Compound & Space group & System & Functional & V/N [Å³/atom] & measured \\
\hline
Ga2AlAsSb2 & Imm2 & - & PET-OMat-S (machine-learned potential) & 27.8 & - \\
CsCl-type CsAu & Pm-3m & - & r2SCAN & 39.2 & volume 38.71 Å³/atom (diffraction) \\
intermetallic YScCu$_{2}$Ga$_{2}$ & P$\bar{3}$m1 & at 3 GPa & rMS-RPBEl & 17.5 & - \\
Sn$_{6}$SiC & P3m1 & - & PBEsol & 27.8 & - \\
InAl$_{2}$SbAs$_{2}$ & P3m1 & - & PET-OMAD-S (machine-learned potential) & 26.7 & - \\
ZrPt$_{2}$Se$_{6}$ (zirconium platinum selenide) & P$\bar{3}$m1 & at 8 GPa & rVV10 & 20.6 & - \\
ZnCd$_{3}$C$_{4}$N$_{8}$ & R$\bar{3}$m & - & r2SCAN & 12.6 & - \\
SnBr$_{2}$I$_{2}$ & C2/c & at 4.5 GPa & r2SCAN+D3(BJ) & 32.0 & - \\
SnSi$_{3}$ (tin silicide) & Cm & +1.5% (001) biaxial strain & PBEsol & 23.6 & - \\
BeO (beryllium oxide) & I4/m & +4.5% (001) biaxial strain & PBEsol & 8.6 & unstrained BeO (P63mc): volume 6.90 Å³/atom (diffraction) \\
HfPtS$_{2}$Se$_{2}$ & C2/m & - & r2SCAN+rVV10 & 22.1 & - \\
In5NP4 & I-4 & - & PBEsol & 23.0 & - \\
intermetallic Rh$_{3}$PtAl$_{4}$ & Pmmm & at 3 GPa & r2SCAN & 13.3 & - \\
AlBNP & P3m1 & - & r2SCAN & 11.4 & - \\
HfSn$_{2}$S$_{6}$ (hafnium tin sulfide) & R$\bar{3}$ & - & r2SCAN+D3(BJ) & 23.1 & - \\
CaCo3B2 & P6/mmm & - & SevenNet-l3i5 (machine-learned potential) & 10.9 & - \\